Calculated properties

Compound	Space group	Case	Functional	Remark	Result	expt.
YSc2N3	P-3m1	-	PET-MAD-S 1.6 (machine-learned potential)	-	modulus of rigidity (Hill average) 144.1 GPa; Hill Young's modulus E_H 337.7 GPa; elastic constant C11 355.8 GPa; elastic constant C12 79.00 GPa; elastic constant C13 73.18 GPa; elastic constant C33 381.0 GPa	-
NiYSb	F-43m, no. 216	-	PBEsol	doubtful: the gap is so narrow that the bands may be inverted	directionally averaged hole effective mass (harmonic mean) 0.257 m_0	-
YLa3O6	Pm, no. 6	-	BLYP	-	calculated E_g 3.84 eV	-
copper(I) chloride (CuCl)	I4_1/amd, no. 141	-	PBEsol	-	density 4.067 g cm⁻³; average nearest-neighbor distance 2.125 Å; lattice constant a 6.050 Å; average distance from the Cu site to its 2 nearest neighbors 2.125 Å	CuCl (F-43m): density 4.1 g/cm³
TaTiMo2Se8	-	sheet	r2SCAN	-	calculated E_g 0.00 eV	-
VMoSSe3	P3m1, no. 156	under biaxial strain of +1% in the (0001) plane	PBE+D3(BJ)	-	cell volume per atom 19.1 A^3/atom	-
beta-silicon nitride	-	under biaxial strain of -0.5% in the (0001) plane	GFN1-xTB (tight binding)	-	cell volume per atom 11.2 A^3/atom	unstrained Si3N4 (P63/m): volume 10.39 Å³/atom (150 K, diffraction)
gamma-triphosphorus pentanitride	-	under biaxial strain of -1.2% in the (001) plane	LDA	-	lowest ω_opt(Γ) (< 0 if imaginary) 267.6 cm⁻¹; mean clamped-ion dielectric constant 5.305; isotropically averaged refractive index n(λ → ∞) 2.303	-
manganese dioxide (MnO2)	I4_1/amd, no. 141	-	PBE+D3(BJ)	not the ground state	cell volume per atom 10.4 A^3/atom	MnO2 (P42/mnm): volume 9.25 Å³/atom (diffraction)
Al3AsSb2	P3m1, no. 156	under biaxial strain of -1% in the (10-10) plane	PET-OMAD-S (machine-learned potential)	without LO-TO splitting	highest Γ-point phonon frequency 353 cm⁻¹	-
tin diselenide (SnSe2)	P6_3/mmc, no. 194	-	PBE+D3(BJ)	-	density of states within about 0.2 eV of the Fermi energy 0.403 states/eV per atom; ΔE vs. 1T structure 195.9 meV atom⁻¹	-
Sn	Pm-3m	-	PBE	-	mean Fermi velocity ⟨v_F⟩ 13.07 10⁵ m/s; modulus of rigidity (Hill average) 12.90 GPa; Hill Young's modulus E_H 35.30 GPa; elastic constant C11 103.8 GPa; elastic constant C12 15.05 GPa; elastic constant C44 3.70 GPa	Sn (I41/amd): Young's modulus 55 GPa (polycrystal, rolled); Sn (β (tetragonal), I41/amd): shear modulus 20.6 GPa